DFT results

## CuSc2Tm (Pnma)
r²SCAN results
nearest neighbours (Sc–Cu): 2.63 Å
nearest neighbours (Tm–Cu): 2.70 Å

## Ag2B2SSe3 (C2)
r²SCAN results
electron density of states mass: 0.32 m_e
effective density of conduction states at 300 K: 4.5e+18 per cm³
distance to the next conduction band: 0.39 eV
hole mass: 0.91 m_e
hole density of states mass: 2.3 m_e
effective density of valence states at 300 K: 9e+19 per cm³

## GaMnV (I4mm)
r²SCAN results
site moments (V): -1.97 μB
site moments (Mn): 3.32 μB
site moments (Ga): -0.03 μB

## PtRuV2 (C2/m)
r²SCAN results
largest spin moment within a sphere: 0.38 μB

## La2YTaO7 (Cmcm)
r²SCAN results
cohesive energy with spin-orbit coupling: 7.17 eV/atom

## Co4Cu3O12Zr (Im-3)
r²SCAN+U results
magnetisation: 0.066 T
spin polarisation at Fermi level: 100 %

## Br6MgNp (C2/m)
r²SCAN+rVV10 results
sizes of spin moments (with spin-orbit coupling, Np): 2.81 μB

## Al8Co2Yb (Pbam)
r²SCAN results
volume: 15.7 Å³ per atom
observed: volume = 16.05 Å³/atom (diffraction)

## LiNa2PaSe4 (P2/m)
HSE06 results
calculated band gap: 2.23 eV

## NiPRh (P4/nmm)
r²SCAN results
colour CIELAB (L*): 77
colour CIELAB (a*): -3
colour CIELAB (b*): 6
colour CIELAB (C*): 7

## GaO6ScZn3 (R3m)
r²SCAN results
mean Bader charge (Zn): 1.30 e
mean Bader charge (Sc): 2.11 e
mean Bader charge (Ga): 1.98 e
mean Bader charge (O): -1.33 e

## Pt2Y3Zn3 (P-62m)
r²SCAN results
colour CIELAB (L*): 80
colour CIELAB (a*): 0.00
colour CIELAB (b*): 6
colour CIELAB (C*): 6